| formula | symmetry | case | functional | remark | result | experiment |
|---|---|---|---|---|---|---|
| Hg3SSe2 | Cc | - | MACE-MPA-0 (machine-learned potential) | - | θD from elastic constants 144.1 K | - |
| In5N2P2As | R3m | - | r2SCAN | - | lowest Γ-point phonon frequency excluding acoustic modes (imaginary reported as negative) 34.51 cm-1 | - |
| FrScTe2 (francium scandium telluride) | P63/mmc | - | r2SCAN | - | lowest Γ-point phonon frequency excluding acoustic modes (imaginary reported as negative) 30.30 cm-1; average high-frequency dielectric constant 7.121; polarization-averaged long-wavelength refractive index 2.669 | - |
| LaScInN3 (lanthanum scandium indium nitride) | Imm2 | - | PBEsol | doubtful: the gap is so narrow that the bands may be inverted | electron effective mass 0.22 m_0 | - |
| intermetallic PtPd6Au | Fm-3m | - | SevenNet-l3i5 (machine-learned potential) | - | volume 15.7 A^3/atom | - |
| W2S3Te | Pm | - | HSE06+D3(BJ) | - | lowest Γ-point phonon frequency excluding acoustic modes (imaginary reported as negative) 119.5 cm-1 | - |
| Sc3AlO | Cmmm | - | r2SCAN+D3(BJ)-ATM | - | heat of formation -1.57 eV/atom | - |
| Cd2MgHg2ZnS6 | Cm | - | PBEsol | doubtful | total (electronic + ionic) dielectric constant 11.5 | - |
| Al2Ga2S5Se | C2 | - | PBEsol | - | heat of formation -0.80 eV/atom | - |
| Na2CdSiS3Te | Cm | - | r2SCAN | doubtful | mh* (harmonic average over directions) 0.992 m_0 | - |
| In5P4Sb | R3m | - | PET-OMat-S (machine-learned potential) | - | lowest Γ-point phonon frequency excluding acoustic modes (imaginary reported as negative) 30.34 cm-1; isotropic average of the lattice thermal conductivity tensor at room temperature 8.142 W m-1 K-1; in-plane (⊥ c) lattice thermal conductivity at room temperature 9.877 W m-1 K-1; lattice thermal conductivity parallel to c (300 K) 4.672 W m-1 K-1; lattice thermal conductivity (κxx + κyy + κzz)/3 at room temperature with one isotope per element 8.168 W m-1 K-1 | - |
| PbSi2CGe2 | P3m1 | - | WC | - | electronic DOS in a window of about ±0.2 eV centered on the Fermi energy 0.057 states/eV per atom | - |
| MgZn2In2O6 | R3m | +2% biaxial strain in the (11-20) plane | r2SCAN | without LO-TO splitting | highest-frequency Γ mode without LO–TO splitting 723 cm-1 | - |
| IrPTe | P213 | - | LDA | - | bulk modulus 184 GPa | - |
| Y2AgAuTe (yttrium silver gold telluride) | P-6m2 | - | HSE06 | - | electronic DOS in a window of about ±0.2 eV centered on the Fermi energy 0.769 states/eV per atom; second-order elastic constant C11 77.74 GPa; second-order elastic constant C12 67.54 GPa; second-order elastic constant C13 54.01 GPa; second-order elastic constant C33 68.97 GPa; second-order elastic constant C44 -22.90 GPa | - |
| TaNb3C2N2 | P-6m2 | - | PBEsol | - | lowest Γ-point phonon frequency excluding acoustic modes (imaginary reported as negative) 100.2 cm-1; phonon resistivity ρph perpendicular to c at room temperature 32.34 uOhm cm; phonon contribution to the c-axis resistivity at room temperature 31.34 uOhm cm; electron-phonon interaction constant lambda 0.600; electron mean free path (EMFP) at room temperature 4.242 nm | - |
| M-YTaO4 | C2/c | +1% uniaxial strain along [100] | HSE06 | - | computed electronic band gap 5.77 eV | unstrained YTaO4 (C2/c): band gap = 5.0 eV (transmittance) |
| Cr6N | P-31m | - | r2SCAN | - | lowest Γ-point phonon frequency excluding acoustic modes (imaginary reported as negative) 84.40 cm-1 | - |
| SrMgTl2Cl6 (strontium magnesium thallium chloride) | R-3 | - | PBEsol | - | electron effective mass 0.63 m_0 | - |
| Hf4PbGe (hafnium lead germanide) | I422 | - | r2SCAN | without LO-TO splitting | highest-frequency Γ mode without LO–TO splitting 240 cm-1 | - |
| HfPt2S6 (hafnium platinum sulfide) | C2/m | - | r2SCAN+D3(BJ) | - | heat of formation -0.93 eV/atom | - |
| MgCd2HgSe4 | I-42m | +2.4% biaxial strain in the (001) plane, other dimensions held | PBEsol | - | computed Eg^dir 0.458 eV | - |
| intermetallic Ti3Au | P4/mmm | - | LDA+SOC | - | electronic DOS in a window of about ±0.2 eV centered on the Fermi energy 1.039 states/eV per atom; mean magnitude of the group velocity on the Fermi surface 1.931 10⁵ m/s | - |
| TaTi3C2N2 | P-6m2 | - | r2SCAN | - | volume 10.1 A^3/atom | - |
| KNaPb2Br6 | R3 | +0.8% uniaxial strain along [1-100] | LC-ωPBE | - | computed Eg^dir 7.969 eV | - |
| Cs2Ag2SeTe | P4mm | - | PBEsol | doubtful | average high-frequency dielectric constant 7.146; polarization-averaged long-wavelength refractive index 2.673 | - |
| Mg2PbSiP4 | I-4 | - | PET-OMat-S (machine-learned potential) | - | volume 24.0 A^3/atom | - |
| YScInN3 (yttrium scandium indium nitride) | Imm2 | - | PET-OMat-S (machine-learned potential) | without LO-TO splitting | highest-frequency Γ mode without LO–TO splitting 519 cm-1 | - |
| intermetallic Zr2PdPt3Al2 | P3m1 | - | r2SCAN+SOC | - | electronic DOS in a window of about ±0.2 eV centered on the Fermi energy 0.521 states/eV per atom | - |
| intermetallic SrCa3Li2 | P4mm | - | PET-MAD-S 1.6 (machine-learned potential) | - | volume 37.4 A^3/atom | - |
| W2PtNi | Pmm2 | - | r2SCAN | - | electron-phonon interaction constant lambda 0.333; electron mean free path (EMFP) at room temperature 6.047 nm | - |
| SbAlF6 | R-3 | - | PBEsol | - | volume 14.3 A^3/atom | - |